DFT results

According to r²SCAN, sodium thiochromite [P-3m1, No. 164] has a maximum local spin moment of 2.933 Bohr magnetons and an orbital magnetic moment μ_L of the most magnetic species of -0.015 Bohr magnetons. Experiment gives NaCrS2 (O3-type layered, rhombohedral, R-3m) an ordered moment of 3 μB (for Cr, quoted experimental value).
At the HSE level, the barium cobalt fluoride BaCoF6 [R-3m, No. 166] shows a maximum local spin moment of 3.614 Bohr magnetons.
At the EV93 level, americium diiodide [P21/c, No. 14] shows a maximum local spin moment of 6.903 Bohr magnetons.
According to GGA-PBEsol, the Ti-Co-Pd compound Ti8CoPd3 [P4/mmm, No. 123] (ε_biax = +2% in the (110) plane) (remark: doubtful) has a maximum local spin moment of 0.571 Bohr magnetons.
At the GGA-PBEsol level, the Fe-Co compound Fe2Co3 [P3m1, No. 156] shows a maximum local spin moment of 2.454 Bohr magnetons.
At the GGA-PBEsol level, the manganese zinc scandium selenide MnZnSc4Se8 [F-43m, No. 216] shows a maximum local spin moment of 4.047 Bohr magnetons.
At the MS1 level, MnAs2O6 [P-31m] (spins up-up-down) shows a maximum local spin moment of 4.600 Bohr magnetons and an energy relative to the ferromagnetically initialized state of -5.873 meV per Mn atom.
At the PBEsol+SOC level, NpF4 [I41/amd] shows a maximum local spin moment of 2.656 Bohr magnetons and a largest absolute orbital contribution to an atom's magnetic moment of 3.552 Bohr magnetons.